When fluorite calcium fluoride ((111) in-plane biaxial strain of +1%) is calculated with DFT (PBEsol) (remark: without LO-TO splitting), the top optical phonon is 317 cm-1. Experimentally, unstrained CaF2 (fluorite, Fm-3m) has a highest zone-centre phonon of 323 cm⁻¹ (single crystal, 300 K, Raman spectroscopy).
When Ca<sub>2</sub>IP (No. 166) is calculated with DFT (PBEsol) (remark: without LO-TO splitting), the top optical phonon is 255 cm-1.